First-principles data

Formula & Symmetry & Case & Theory & Remark & Result & measured \\
\hline
Bi₃Sb₂Te₅ & R3̄m & at 4.5 GPa & PBEsol & - & atomic volume 28.6 Å^3/atom & - \\
HfSF2 & P4/mmm & - & r2SCAN & - & GH 48.65 GPa; Young's modulus (Voigt–Reuss–Hill average) 126.2 GPa; elastic stiffness c11 255.6 GPa; elastic stiffness c12 11.59 GPa; elastic stiffness c13 14.14 GPa & - \\
SnO2 & Fddd & - & PBEsol & - & formation energy -1.29 eV/atom & SnO2 (tetragonal, P42/mnm): formation enthalpy -580.7 kJ/mol (298 K) \\
Nb₃Zr₂CN₄ & Immm & - & PBE & - & longest Zr–neighbour distance in the first coordination sphere 2.274 Å & - \\
CrOCl & - & two-dimensional structure, biaxially strained in plane by +0.8% & HSE06 & - & net magnetic moment μ 1.00 μB/atom & - \\
CdPbSSe & P6₃mc & - & HSE06 & - & theoretical bandgap 1.82 eV & - \\
Al₂Ga₄N₅P & P3m1 & - & MACE-MPA-0 (machine-learned potential) & - & bulk modulus K 129 GPa & - \\
MoSe₂ & - & two-dimensional structure, biaxially strained in plane by -0.5% & PBE & - & lowest ω_opt(Γ) (< 0 if imaginary) 162.8 cm-1 & - \\
ordered LaTa₀.₅Nb₀.₅O₄ & C2 & - & PBEsol & - & atomic volume 13.5 Å^3/atom & - \\
Al₂LuLaO₆ & I4̄2m & - & PET-OMat-S (machine-learned potential) & - & atomic volume 10.6 Å^3/atom & - \\
Cd3Cu4O7 & Imm2 & - & PBEsol & - & theoretical bandgap 0.00 eV & - \\
Pt2Ru2GeSi3 & Pm & -1.5% biaxial strain in the (001) plane & PBEsol & - & energy relative to the unstrained structure 6.286 meV atom⁻¹; mean in-plane stress σ∥ (positive = tensile) -4.982 GPa & - \\
Ti3VSi4 & Pm & - & PBEsol & - & a 4.917 Å; cell length b 3.614 Å; c 6.340 Å; volumetric mass density 4.524 g/cc; mean nearest-neighbor separation 2.449 Å; lattice angle β of the conventional cell 90.68 deg & - \\
ordered CsHf₀.₅Ti₀.₅Br₃ & P3̄m1 & - & RPBE & - & atomic volume 35.3 Å^3/atom & - \\
Mo & Im-3m & at 1.5 GPa & rev-vdW-DF2 & - & near-Fermi-level density of states (DOS, window half-width ≈ 0.2 eV) 0.637 states/eV per atom; mean Fermi speed 8.035 10⁵ m/s & - \\
ordered Mg₀.₅Zn₀.₅Se & P3m1 & - & PBEsol & - & average electron effective mass 0.13 m_e & - \\
Si₄GeC₃ & P4̄3m & uniaxial [111] strain of -2% & PW91 & - & energy relative to the unstrained structure 5.001 meV atom⁻¹; uniaxial stress (+ tensile, − compressive) -6.186 GPa & - \\
ordered Sr₀.₅Ca₀.₅F₂ & P4/mmm & - & HSE06 & - & theoretical bandgap 9.11 eV & - \\
ordered Ba₀.₅Sr₀.₅TiO₃ & P4/mmm & uniaxial [001] strain of -0.8% & PET-MAD-S 1.6 (machine-learned potential) & - & energy relative to the unstrained structure 0.713 meV atom⁻¹; uniaxial stress (+ tensile, − compressive) -2.264 GPa & - \\
rock-salt GeC & - & - & revPBE & doubtful: it includes the strain energy of another functional's geometry & structural energy difference relative to the R3̄m form 760.3 meV atom⁻¹ & - \\
ordered In₀.₅Ga₀.₅Te & I222 & biaxial ε∥ = -1%, (100) plane & PBE & - & energy relative to the unstrained structure 0.988 meV atom⁻¹; mean in-plane stress σ∥ (positive = tensile) -0.409 GPa & - \\
KBSi₂O₆ & P2₁2₁2₁ & at 1.5 GPa & PBEsol & - & atomic volume 12.0 Å^3/atom & KBSi2O6 (P212121) at ambient pressure: volume 12.23 Å³/atom (diffraction) \\
In₂BiLaO₆ & P3̄m1 & biaxial ε∥ = -2.4%, (0001) plane & PBEsol & - & atomic volume 15.0 Å^3/atom & - \\
TiSiGeNbO8 & I-4m2 & - & PBEsol & - & formation energy -2.50 eV/atom & - \\